Simulation summary

LDA predicts that Tl<sub>2</sub>InSbS<sub>4</sub> (P-42m) has a heat of formation of -0.25 eV/atom.

GGA-PBEsol gives Pd2Co2GeSi (P-6m2) (remark: not the ground state) a mean atomic volume of 12.7 Å3/atom.

PBE+D3(BJ) gives MoSeS (C2/m) (+1% biaxial strain in the (100) plane) (remark: doubtful) an average electron effective mass of 0.64 m_0.

HSE predicts that Mg5ZnO6 (P2/m) (+2.25% shear strain between [001] and [100]) has a calculated band gap E<sub>g</sub> of 5.19 eV.

revPBE predicts that AlVC<sub>2</sub> (R3m) has a mean atomic volume of 12.1 Å3/atom.

PBE0@PBE predicts that Ba<sub>2</sub>ZnO<sub>3</sub> (C2/c) has a calculated band gap E<sub>g</sub> of 5.42 eV.

PBE0 predicts that ε-InSe has a calculated band gap E<sub>g</sub> of 1.60 eV. When it is measured, the band gap is 1.31 eV (4 K, near-band-edge photoluminescence peak).

PBE+D3(BJ) gives ordered SnS<sub>1.25</sub>Se<sub>0.75</sub> (Cm) a calculated band gap E<sub>g</sub> of 0.64 eV. Experimentally, SnS1.25Se0.75 (alloy, P-3m1) has an optical gap of 1.71 eV (300 K, piezoreflectance).

LDA gives CuPt-ordered In<sub>0.5</sub>Ga<sub>0.5</sub>Sb (R3m) a mean atomic volume of 30.8 Å3/atom.

r²SCAN predicts that BaCaW<sub>2</sub>O<sub>8</sub> (I-4) has a calculated band gap E<sub>g</sub> of 4.77 eV.

GGA-PBEsol predicts that CdF2 (P3121) has a heat of formation of -1.98 eV/atom. In the lab, CdF2 (Fm-3m) shows a formation enthalpy of -700 kJ/mol (298 K, thermochemical tables).

GGA-PBE gives IrNi<sub>2</sub> (I4/mcm) a total magnetic moment per atom of 0.32 Bohr magnetons per atom.

LDA predicts that a 2D sheet of GeIn<sub>2</sub>Te<sub>4</sub> (remark: doubtful) has an average DOS within approximately ±0.2 eV of the Fermi level of 0.220 states/eV per atom.

PET-MAD-S 1.6 (machine-learned potential) gives Li<sub>3</sub>SbS<sub>4</sub> (I-43m) a mean atomic volume of 19.8 Å3/atom.

GGA-PBEsol predicts that TiTaW2Mo4 (R-3m) (-0.5% biaxial strain in the (0001) plane) has a mean atomic volume of 15.6 Å3/atom.

PBE+U gives CaCoSi<sub>2</sub>O<sub>6</sub> pyroxene (spin-restricted) (remark: doubtful: it includes the strain energy of another functional's geometry) an energy relative to the ferromagnetically initialized state of 2209 meV per Co atom.

WC predicts that C15 ScAl2 (Fd-3m) (+3% biaxial strain in the (001) plane) (remark: without LO-TO splitting) has a maximum zone-center phonon frequency (no LO-TO splitting) of 449 1/cm.

GGA-PBE predicts that O3-NaScO<sub>2</sub> (+1.2% strain applied along the [0001] axis) has an energy difference ΔE with respect to the unstrained lattice of 0.759 meV/atom and a σ<sub>uniaxial</sub> (tensile > 0) of 1.916 GPa.

GGA-PBEsol gives PbZn5S6 (P3m1) an orientationally averaged effective hole mass (harmonic average) of 0.535 m_0.

SCAN gives anhydrite (CaSO<sub>4</sub>) (Cmcm) ((010) biaxial strain, ε = -4.5%) a calculated band gap E<sub>g</sub> of 7.13 eV.

vdW-DF2 gives ordered Ta<sub>0.5</sub>Nb<sub>0.5</sub>P (P-6m2) an average DOS within approximately ±0.2 eV of the Fermi level of 0.213 states/eV per atom.

LDA gives MnRh<sub>3</sub>B<sub>2</sub>C<sub>2</sub> (P-6m2) an average DOS within approximately ±0.2 eV of the Fermi level of 0.288 states/eV per atom.

GGA-PBE predicts that Mg<sub>2</sub>RuO<sub>4</sub> (Cmce) (remark: doubtful: it includes the strain energy of another functional's geometry) has a heat of formation of -1.63 eV/atom.

SevenNet-0 (machine-learned potential) predicts that Fe<sub>2</sub>Pt<sub>3</sub>MnNi<sub>2</sub> (Pmm2) (remark: not the ground state) has a bulk elastic modulus of 121 GPa.